First-principles data

When Pr2CuSn4 in Pnma (wavelength: 633, thickness: 10) is calculated with GGA-PBEsol, the b* is 2, the C* is 2, the flat-surface absorptance averaged over the solar spectrum is 39 %, the T_vis (daylight, 10 nm thick film) is 20 %, the hyperbolic bandwidth is 0.00 eV and the polarised reflectance contrast ΔR at 633 nm is 2 points.
We ran r²SCAN+rVV10 on BaTeF6 in P212121 and found that its V/N is 14.3 Å3/atom. Experiment gives BaTeF6 (Fdd2) a volume of 16.11 Å³/atom (diffraction).
We ran HSE06 with spin-orbit coupling on Bi2Sb2C3H6Te5Cl2 in P1 and found that its HSE06 single-axis weight of the spin polarisation at the bottom of the conduction band is 51 %, its HSE06 spin-splitting energy ΔE at the CBM is 35 meV, its HSE06+SOC band gap is 0.28 eV, its single-axis spin fraction at the valence band edge in HSE06 is 57 %, its spin splitting at the top of the valence band with the HSE06 hybrid functional is 130 meV and its linear-in-k spin-splitting parameter of the valence band edge from HSE06 is 1.46 eV Å.
We ran r2SCAN meta-GGA on PbAs2O6 in P-31m and found that its ε_elec from r2SCAN is 4.12.